{"compound": "YScO3", "space_group": "Imma", "method": "DFT-r2SCAN", "volume per atom [A^3/atom]": 12.5}
{"compound": "CdScAlSe3Te", "space_group": "P1", "method": "DFT-r2SCAN", "direction-averaged hole mass m_h (harmonic mean) [m₀]": 1.347}
{"compound": "V3Se", "space_group": "Pm-3n", "system": "lattice fixed to that of Nb3Se", "method": "DFT-PBEsol", "mean density of states in a window of roughly ±0.2 eV centred on E_F [states/eV per atom]": 0.945}
{"compound": "MgHgSe2", "space_group": "Pmn21", "method": "DFT (LDA)", "lowest zone-center optical phonon frequency (negative if imaginary) [cm-1]": 24.52}
{"compound": "InB3AsBi3", "space_group": "Amm2", "method": "DFT-PBEsol", "volume per atom [A^3/atom]": 22.4}
{"compound": "LuFClI", "space_group": "R3m", "method": "rVV10", "G_VRH [GPa]": 15.71, "Young's modulus (Voigt–Reuss–Hill average) [GPa]": 41.03, "elastic constant C11 [GPa]": 100.2, "elastic constant C12 [GPa]": 51.50, "elastic constant C13 [GPa]": 11.23}
{"compound": "MgHgS2", "space_group": "Pmn21", "method": "DFT-r2SCAN", "CBM effective mass [m₀]": 0.20}
{"compound": "FeNiCu2", "space_group": "I-4m2", "method": "LAK", "remark": "doubtful: it includes the strain energy of another functional's geometry", "formation energy [eV/atom]": 0.09}
{"compound": "Fr2PI5", "space_group": "I4mm", "method": "DFT-PBEsol", "Debye temperature from elastic constants [K]": 92.44}
{"compound": "MgHg2S3", "space_group": "P3m1", "method": "PET-OMAD-S (machine-learned potential)", "remark": "without LO-TO splitting", "maximum zone-center phonon frequency (no LO-TO splitting) [cm-1]": 350}
{"compound": "YInTe2", "space_group": "Amm2", "method": "PET-MAD-S 1.6 (machine-learned potential)", "volume per atom [A^3/atom]": 29.3}
{"compound": "SiGe2", "space_group": "Imm2", "method": "DFT-r2SCAN", "volume per atom [A^3/atom]": 21.8}
{"compound": "CN", "space_group": "Pnnm", "method": "B3LYP", "remark": "without LO-TO splitting", "maximum zone-center phonon frequency (no LO-TO splitting) [cm-1]": 1360, "lab value": "CN (Pbca): highest zone-centre phonon = 2340 cm⁻¹ (20 K, Raman spectroscopy)"}
{"compound": "rock-salt SnTe", "space_group": "Fm-3m", "method": "r²SCAN+rVV10", "volume per atom [A^3/atom]": 31.7, "lab value": "volume = 31.55 Å³/atom (diffraction)"}
{"compound": "CsLiSnCl6", "space_group": "P312", "method": "r²SCAN+D3(BJ)", "remark": "doubtful", "direction-averaged hole mass m_h (harmonic mean) [m₀]": 4.629}
{"compound": "GaY4N5", "space_group": "Imm2", "method": "AM05", "computed minimum vertical band gap [eV]": 1.956}
{"compound": "Cu2ZnTiS2Se2", "space_group": "Fmm2", "method": "DFT (LDA)", "formation energy [eV/atom]": -0.69}
{"compound": "CsSrCO3F", "space_group": "P-6m2", "method": "SCAN+rVV10", "volume per atom [A^3/atom]": 17.3}
{"compound": "ZnIn2SiP4", "space_group": "I-42m", "method": "B3LYP+SOC", "remark": "without LO-TO splitting", "maximum zone-center phonon frequency (no LO-TO splitting) [cm-1]": 433}
{"compound": "CaB2HfO6", "space_group": "R-3c", "system": "biaxially strained by -3.6% in the (0001) plane", "method": "SevenNet-0 (machine-learned potential)", "volume per atom [A^3/atom]": 11.2}
{"compound": "CsBrF2", "space_group": "Pnnm", "method": "DFT-r2SCAN", "volume per atom [A^3/atom]": 27.8}
{"compound": "ZrTeSe2S2", "space_group": "P-1", "method": "DFT (LDA)", "volume per atom [A^3/atom]": 23.8}
{"compound": "TaMo2Si2C5", "space_group": "P3m1", "method": "DFT-r2SCAN", "formation energy [eV/atom]": 0.08}
{"compound": "TiPtS2Se2", "space_group": "P-3m1", "method": "rVV10", "mean density of states in a window of roughly ±0.2 eV centred on E_F [states/eV per atom]": 0.403}
{"compound": "HgO", "space_group": "P3221", "system": "biaxially strained by +1.5% in the (11-20) plane", "method": "rVV10", "elastic strain energy [meV atom⁻¹]": 1.512, "average in-plane stress (tensile positive) [GPa]": 0.976}
{"compound": "NbSn2", "space_group": "I4/mmm", "method": "BEEF-vdW", "mean density of states in a window of roughly ±0.2 eV centred on E_F [states/eV per atom]": 0.400, "average Fermi velocity [10⁵ m/s]": 5.704, "orientationally averaged unscreened plasma frequency [eV]": 4.294, "Drude plasma frequency for light polarized in the basal plane [eV]": 4.622, "Drude plasma energy ħω_p along the c axis [eV]": 3.548, "orientation-averaged ρλ product [10⁻¹⁶ Ω m²]": 17.21}
{"compound": "Y3AgZn2", "space_group": "P4/mmm", "method": "MACE-MPA-0 (machine-learned potential)", "formation energy [eV/atom]": -0.37}
{"compound": "CaTi2Ir2", "space_group": "I4/mmm", "system": "at 2.5 GPa", "method": "DFT-PBEsol", "remark": "without LO-TO splitting", "maximum zone-center phonon frequency (no LO-TO splitting) [cm-1]": 311}
{"compound": "Ti6Ga2C", "space_group": "P4/mmm", "method": "DFT-PBEsol", "mean density of states in a window of roughly ±0.2 eV centred on E_F [states/eV per atom]": 1.019, "G_VRH [GPa]": 81.80, "Young's modulus (Voigt–Reuss–Hill average) [GPa]": 205.9, "elastic constant C11 [GPa]": 269.2, "elastic constant C12 [GPa]": 82.16, "elastic constant C13 [GPa]": 96.03}
{"compound": "Co2AgSi2", "space_group": "P4/mbm", "method": "MACE-MPA-0 (machine-learned potential)", "volume per atom [A^3/atom]": 12.3}
{"compound": "Hf4FeNi", "space_group": "P4/mmm", "system": "lattice fixed to that of Ti4FeNi", "method": "PET-OMat-S (machine-learned potential)", "lowest zone-center optical phonon frequency (negative if imaginary) [cm-1]": 71.00}
{"compound": "Ge3Si5", "space_group": "R3m", "system": "lattice fixed to that of Sn3Si5", "method": "MACE-MPA-0 (machine-learned potential)", "remark": "without LO-TO splitting", "maximum zone-center phonon frequency (no LO-TO splitting) [cm-1]": 368}